* YTlSe₂ in P6₃/mmc, hexagonal: DFT (PBEsol) energy of formation -1.37 eV/atom
* Mg3Sc4Ir in P4/mmm: SevenNet-l3i5 (machine-learned potential) (remark: without LO-TO splitting) top optical phonon 247 cm-1
* Ba₂Rh₂Zn in R3̄m, rhombohedral: r2SCAN meta-GGA density 5.470 g/cm³, mean distance to the nearest neighbour 2.663 Å, lattice constant a 4.508 Å, lattice constant c 28.24 Å, mean distance from the Zn site to its 6 nearest neighbours 2.610 Å
* L12 NbRu₃ in Pm3̄m, cubic, ε = +2% along [001], all other strain components zero: DFT (PBEsol) lowest optical phonon at the zone centre (negative if imaginary) 133.1 cm⁻¹
* Ge₅C in P6̄m2, hexagonal: DFT (PBEsol) density of states within about 0.4 eV of the Fermi level 0.176 states/eV per atom
* Co6ZnGaSn4 in P6/mmm: GAM density of states within about 0.4 eV of the Fermi level 1.087 states/eV per atom, spin polarisation near the Fermi level -72.32 %, largest spin moment on one atom 1.431 μB
* Pt₃IrSi₂ in P4̄m2, tetragonal: DFT (PBEsol) density 15.38 g/cm³, mean distance to the nearest neighbour 2.436 Å, lattice constant a 3.990 Å, lattice constant c 5.654 Å, mean distance from the Ir site to its 4 nearest neighbours 2.417 Å
* BeZn₄SeTe₄ in Imm2, orthorhombic, -0.75% (001) biaxial strain: r2SCAN meta-GGA longest distance from Te to its first shell of neighbours 2.638 Å, strain normal to the (001) plane 0.780 %
* BaSr₅SSe₃Te₂ in Cm, monoclinic, uniaxially strained by -2.4% along [100]: DFT (PBEsol) (remark: without LO-TO splitting) top optical phonon 188 cm-1
* LiRhIn2 in Fm-3m: DFT (PBEsol) (remark: without LO-TO splitting) top optical phonon 341 cm-1
* Sc₄SnC₂Se in P6̄m2, hexagonal: MACE-MPA-0 (machine-learned potential) (remark: without LO-TO splitting) top optical phonon 471 cm-1
* AgHgSc₂Au₄Si₄ in Imm2, orthorhombic: HSE03 computed band gap 0.00 eV
* Ti₂ZnAl₃ in P6₃/mmc, hexagonal: DFT-LDA density of states within about 0.4 eV of the Fermi level 0.656 states/eV per atom
* Mn2Ge3S2Se3 in R3m, at 0.5 GPa: DFT (PBEsol) volume 19.3 Å³/atom
* SiSe₂ (silicon(IV) selenide) in I4̄2d, tetragonal, 1.5 GPa: vdW-DF-C09 computed smallest direct gap 2.561 eV
* TlGaAlP₃ in P3m1, trigonal: r2SCAN+D3(BJ) computed band gap 0.97 eV
* CsTlIn2I4 in P2/m, +0.5% uniaxial strain along [010]: r2SCAN meta-GGA mean electronic relative permittivity 4.715, long-wavelength refractive index (mean over directions) 2.171
* PtTeBr₂ in P2₁/m, monoclinic, in the unit cell of PtTeCl₂: r2SCAN+rVV10 lowest optical phonon at the zone centre (negative if imaginary) 45.42 cm⁻¹
* TaV₂W₂Mo in Amm2, orthorhombic: PET-OMAD-S (machine-learned potential) shear modulus (Hill average) 73.97 GPa, Young's modulus (Hill average) 200.2 GPa, Poisson's ratio (Hill average) 0.353, longitudinal speed of sound in a polycrystal 4.874 km/s, transverse speed of sound in a polycrystal 2.323 km/s, elastic Debye temperature 314.9 K
* Cs2K2AgAuSb2 in P-1: r2SCAN meta-GGA energy of formation -0.57 eV/atom
* ordered BaSrZn₀.₅Cd₀.₅ in Amm2, orthorhombic: PET-MAD-S 1.6 (machine-learned potential) shear modulus (Hill average) 9.96 GPa, Young's modulus (Hill average) 24.74 GPa, highest zone-centre vibration of the computed cell 109.3 cm⁻¹, energy of mixing from Ba4ZnCd and Sr4ZnCd in the Cmmm structure 4.095 meV/atom, Poisson's ratio (Hill average) 0.242, longitudinal speed of sound in a polycrystal 2.660 km/s
* MgScRh in P6̄2m, hexagonal: optB86b-vdW computed band gap 0.00 eV
* YAgTe₂ in P3̄m1, trigonal: r2SCAN meta-GGA static permittivity 23.2
* ZnSnP₂ (zinc tin diphosphide) in R3m, rhombohedral: HSE06 hybrid DFT computed band gap 0.51 eV; vs observed: ZnSnP2 (chalcopyrite, I-42d): band gap = 1.6 eV (direct, approximate value)
* ordered Hf₀.₅Zr₁.₅Cu in P4mm, tetragonal: r2SCAN+D3(BJ)-ATM energy of formation -0.14 eV/atom
* M'-type yttrium orthotantalate, (010)-plane biaxial strain: -1.5%, cell clamped out of plane: DD-PBE0 computed band gap 6.24 eV; vs observed: YTaO4 (P2/c): optical gap = 5.1 eV (at an unstated temperature, from absorption and luminescence, on a powder)
* InBNP in P3m1, trigonal, 10 GPa: PBEsol0 volume 12.7 Å³/atom
* Ba2YZrO6 in C2/m, +2.4% biaxial strain in the (001) plane: DFT (PBEsol) (remark: without LO-TO splitting) top optical phonon 692 cm-1
* Sr₃Al₂As₃P in C2, monoclinic, ε = +2.4% along [100], all other strain components zero: r2SCANh computed smallest direct gap 2.021 eV
* ordered Zr₀.₅Ti₀.₅Si in Amm2, orthorhombic: SevenNet-l3i5 (machine-learned potential) lowest optical phonon at the zone centre (negative if imaginary) 147.5 cm⁻¹
* Ti3SSe5 in P3m1: HSE06+D3(BJ) energy of formation -1.34 eV/atom
* ordered Ba₂Mg₁.₅Zn₀.₅Al in Cm, monoclinic: PET-OMat-S (machine-learned potential) volume 34.4 Å³/atom